Simulation summary

BrNaO3 (P213, #198)
functional: revPBE+D3
modulus of elasticity in shear (isotropic): 17.1 GPa
polycrystalline Young's modulus E: 42.8 GPa
ν (polycrystalline): 0.247
second-order elastic constant C11: 55.7 GPa
second-order elastic constant C12: 14.4 GPa
second-order elastic constant C13: 14.4 GPa
experiment: shear modulus = 16.69 GPa (cubic, single crystal, 300 K, Hill average of single-crystal constants, adiabatic, ultrasonic pulse), Poisson's ratio = 0.263 (cubic, single crystal, 300 K, Hill average of single-crystal constants, adiabatic, ultrasonic pulse), C11 = 55.7 GPa (single crystal, 298 K, ultrasonic), C12 = 19.1 GPa (cubic, single crystal, 298 K)

zircon-type LuO4V
functional: PBE
remark: without LO-TO splitting
highest optical phonon frequency at Γ: 883 cm⁻¹
experiment: highest zone-centre phonon = 900 cm⁻¹ (single crystal, polarized micro-Raman spectroscopy)

zinc-blende InP (F-43m)
functional: LAK
atomic volume: 26.8 Å3/atom
experiment: volume = 25.27 Å³/atom (diffraction)

alpha-O3Rh2
functional: optB88-vdW
E_form: -0.90 eV/atom
experiment: O3Rh2 (phase not stated): formation enthalpy = -91.5 kcal/mol (298 K)

cubic BSb
functional: HSE06
calculated lowest direct bandgap: 3.58 eV

MnBr2 (manganese bromide) (P-3m1, #164)
functional: r²SCAN
E_form: -1.24 eV/atom
experiment: formation enthalpy = -1.2821 eV/atom (298 K)

CuHgO6Se2 (P21/c, #14), structure relaxed at the r²SCAN level
functional: B3LYP
calculated bandgap energy: 3.88 eV

Pt
functional: optB88-vdW
bulk modulus K: 246 GPa
experiment: bulk modulus = 278 GPa